{"formula": "CrTl2LiF6", "sg": "P-3m1", "xc": "DFT-HSE06", "calculated band gap [eV]": 4.9}
{"formula": "ThGe4S6", "sg": "P-1", "xc": "DD-RSH-CAM with spin-orbit coupling", "calculated band gap [eV]": 2.2}
{"formula": "Ag2Te3", "sg": "Fdd2", "xc": "r2SCAN+rVV10", "calculated band gap [eV]": 0.0}
{"formula": "Zr5KN6", "sg": "R-3m", "xc": "DFT-r2SCAN", "calculated band gap [eV]": 0.0}
{"formula": "Ir5Ag3S9", "sg": "C2/m", "xc": "DFT-HSE06", "calculated band gap [eV]": 1.8}
{"formula": "Co3Ni4CuSi16", "sg": "R-3m", "xc": "DFT-r2SCAN", "calculated band gap [eV]": 0.0}
{"formula": "BaFeSi4O10", "sg": "P4/ncc", "xc": "r2SCAN+U", "calculated band gap [eV]": 3.6}
{"formula": "MgInGaTe2Se2", "sg": "R3m", "xc": "DFT-HSE06", "calculated band gap [eV]": 1.9}
{"formula": "InCsTe2", "sg": "I4/mcm", "xc": "r2SCAN+rVV10", "calculated band gap [eV]": 1.5, "expt.": "band gap 2.16 eV"}
{"formula": "Sc2N4S", "sg": "Fd-3m", "xc": "DFT-r2SCAN", "calculated band gap [eV]": 0.0}
{"formula": "YGdH2O2", "sg": "Pmc2_1", "xc": "DFT-HSE06", "calculated band gap [eV]": 3.9}
{"formula": "Ga2GeSe", "sg": "P-4m2", "xc": "DFT-HSE06", "calculated band gap [eV]": 0.8}
{"formula": "germanous oxide (GeO)", "sg": "R3", "xc": "DFT-r2SCAN", "calculated band gap [eV]": 2.4}
{"formula": "Mg2Zn2GeSi2As6S", "sg": "P1", "xc": "r2SCANh", "calculated band gap [eV]": 2.2}
{"formula": "Ta2TeO8", "sg": "P2_1/c", "xc": "DFT-HSE06", "calculated band gap [eV]": 3.3}
{"formula": "AlRh4Sc3", "sg": "P4/mmm", "xc": "DFT-PBEsol", "calculated band gap [eV]": 0.0}
{"formula": "CaMgZn2O4", "sg": "Pmn21", "xc": "DFT-HSE06", "calculated band gap [eV]": 3.8}
{"formula": "Tb2Fe17C", "sg": "C2/m", "xc": "DFT-r2SCAN", "remark": "4f levels left out", "calculated band gap [eV]": 0.0}
{"formula": "LaAsSe", "sg": "Pnma", "xc": "DFT-HSE06", "calculated band gap [eV]": 0.0}
{"formula": "Al3GaAs4", "sg": "P6_3mc", "xc": "DFT-r2SCAN", "calculated band gap [eV]": 1.5, "expt.": "Ga0.25Al0.75As (alloy, F-43m): band gap 2.0 eV (300 K, indirect, Schottky barrier photoresponse)"}
{"formula": "Bi2TeSe2", "sg": "P-3m1", "xc": "DFT-HSE06", "calculated band gap [eV]": 1.4, "expt.": "Bi2TeSe2 (alloy, R-3m): band gap 0.25 eV (ARPES at 10-80 K)"}
{"formula": "Lu2O2Se", "sg": "P63/mmc", "xc": "DD-RSH-CAM with spin-orbit coupling", "calculated band gap [eV]": 3.3}
{"formula": "Al5Nb3O12", "sg": "P63/mmc", "xc": "DFT-HSE06", "calculated band gap [eV]": 2.0}
{"formula": "Zn2AsI", "sg": "I-42d", "xc": "r2SCAN+rVV10", "calculated band gap [eV]": 1.8}
{"formula": "Sc2PbO4", "sg": "Pnma", "case": "start: r²SCAN", "xc": "GW (G0W0@r2SCAN)", "calculated band gap [eV]": 4.0}
{"formula": "PtSiS", "sg": "Pbca", "xc": "DFT-HSE06", "calculated band gap [eV]": 1.7}
{"formula": "VCr2BaO6", "sg": "C2/m", "xc": "r2SCAN+U", "calculated band gap [eV]": 1.4}
{"formula": "Be3CoSe4", "sg": "I-42m", "xc": "DFT-HSE06", "calculated band gap [eV]": 2.8}
{"formula": "Sm2GeO5", "sg": "C2/c", "xc": "DFT-HSE06", "remark": "4f levels left out", "calculated band gap [eV]": 5.7}
{"formula": "Mg2Zn5Al2Br4Cl2O14H14F4", "sg": "P-1", "xc": "DFT-HSE06", "calculated band gap [eV]": 3.2}
{"formula": "Be2Ge3O8", "sg": "Pmn2_1", "xc": "DFT-HSE06", "calculated band gap [eV]": 4.3}
{"formula": "neodymium aluminum oxide (NdAlO3)", "sg": "R-3c", "xc": "GW (G0W0@r2SCAN)", "remark": "4f levels left out", "calculated band gap [eV]": 6.7}